Calculated properties

Crystal	Space group	Case	Method	Remark	Result	measured
hexagonal La2O3	-	+0.75% uniaxial strain along [1-100]	LDA	-	strain-induced change in total energy 0.284 meV/atom; uniaxial tensile stress (negative in compression) 0.770 GPa	-
Ti3NiSi4	Pm	-0.75% uniaxial strain along [001]	r2SCAN	-	average DOS within approximately ±0.2 eV of the Fermi level 0.486 states/eV per atom	-
hexagonal Gd2O3	P-3m1	-	r2SCAN	-	V/N 14.2 Å³ per atom	Gd2O3 (Ia-3): volume = 15.70 Å³/atom (diffraction)
Ge2Ga2Te5	P-3m1	-	LDA	-	V/N 25.0 Å³ per atom	-
GaAlAsSb	P3m1	+3.6% uniaxial strain along [1-100]	PBE	-	V/N 27.6 Å³ per atom	-
MnPtCo6	P4/mmm	-	PBEsol	not the ground state	maximum atom-resolved spin moment 2.375 μB	-
CsAu3O2	P-3m1	-	HSE06	-	theoretical band-gap energy 3.14 eV	-
Mg2Sn2GeO8	C2/m	-	TPSS	-	theoretical band-gap energy 2.15 eV	-
cubic Ba2BiTaO6	-	+3% uniaxial strain along [111]	PET-MAD-S 1.6 (machine-learned potential)	-	V/N 16.0 Å³ per atom	-
ZnAl2O4 spinel	-	+0.75% uniaxial strain along [111]	PBEsol	-	strain-induced change in total energy 0.512 meV/atom; uniaxial tensile stress (negative in compression) 2.526 GPa	-
Li3La	Fm-3m	-	PBE	-	E_form 0.19 eV atom⁻¹	-
1T-PtSe2	P-3m1	-1.5% biaxial strain in the (0001) plane	rev-vdW-DF2	-	average DOS within approximately ±0.2 eV of the Fermi level 0.185 states/eV per atom; strain-induced change in total energy 5.003 meV/atom; average of the two in-plane principal stresses (tension taken as positive) -2.533 GPa	-
CdZn2O3	Cm	+3.6% biaxial strain in the (001) plane	HSE06@PBE	-	theoretical minimum direct band gap 1.439 eV	-
GeBi2Te4	-	2D sheet, -1% uniaxial strain in its plane, at right angles to a shortest lattice vector	HSE06@PBE	-	theoretical minimum direct band gap 0.992 eV	-
Al6P5As	P-4m2	at 1 GPa	PBE	-	V/N 21.1 Å³ per atom	-
Pb2HfSnO6	P4/mmm	on the lattice of Pb2TiSnO6	PBEsol	-	theoretical band-gap energy 2.49 eV	-
Cd2PbSSe2	I-4m2	-	r2SCAN	-	average electron effective mass 0.28 mₑ	-
NiAs2	C2/c	-	LDA	-	closest interatomic contact involving nickel 2.263 Å	-
Li2SbNbS6	R3	-	HSE06@PBE	-	theoretical minimum direct band gap 1.077 eV	-
yellow-phase CsPbI3	-	-	PBE	-	V/N 48.4 Å³ per atom	volume = 47.46 Å³/atom (295 K, diffraction)
ScHfCo2	P4/mmm	P4/mmm order with 67% unlike pairs	PBE	-	calculated density 9.095 g cm⁻³; mean nearest-neighbour distance 2.715 Å; length of lattice vector a 6.291 Å; lattice parameter c 6.299 Å	-
BaSrZr2O6	Amm2	+1.2% uniaxial strain along [001]	PBEsol	-	average electron effective mass 0.53 mₑ	-
elpasolite Cs2LiLaCl6	-	at 1.5 GPa	PBE	-	length of lattice vector a 10.61 Å; calculated density 3.477 g cm⁻³; mean nearest-neighbour distance 2.810 Å; ⟨d⟩ from the La site to its 6 NNs 2.754 Å	Cs2LiLaCl6 (elpasolite (cubic K2NaAlF6 type), Fm-3m) at ambient pressure: a = 10.724 Å (powder X-ray diffraction); Cs2LiLaCl6 (elpasolite, Fm-3m): density = 3.3 g/cm³ (single crystal, Ce-doped)
Li3YBr6	Fm-3m	-	PBEsol	-	average electron effective mass 0.43 mₑ	-
cubic AlAs	-	-3% uniaxial strain along [111], other dimensions held	PBE	-	wavenumber of the lowest-lying optical phonon at the Brillouin zone centre (negative if imaginary) 355.9 cm⁻¹; one-third of the trace of the high-frequency dielectric tensor 9.380	unstrained AlAs (F-43m): electronic permittivity = 8.16 (300 K)
Li2MnF4	Cmmm	+1% biaxial strain in the (001) plane	MACE-MPA-0 (machine-learned potential)	-	strain-induced change in total energy 0.770 meV/atom; average of the two in-plane principal stresses (tension taken as positive) 1.002 GPa	-
Li4BN2Cl	P4/mmm	-	PBEsol	doubtful	hole effective mass m_h* harmonically averaged over directions 1.749 mₑ	-
In3Te4	Fd-3m	-	PET-MAD-S 1.6 (machine-learned potential)	-	E_form -0.40 eV atom⁻¹	-
wurtzite AlN	P63mc	+2% uniaxial strain along [0001]	GW (G₀W₀@LDA)	-	theoretical band-gap energy 5.67 eV	unstrained AlN (wurtzite, P63mc): band gap = 6.28 eV (300 K)
MgAl2CGe	P3m1	at 6 GPa	WC	-	average DOS within approximately ±0.2 eV of the Fermi level 0.160 states/eV per atom	-
Cd6S3SeTe2	P3m1	-	LDA	-	E_form -0.50 eV atom⁻¹	-
FeCdGa4Bi4	C222	at 4.5 GPa	BLYP	-	V/N 25.5 Å³ per atom	-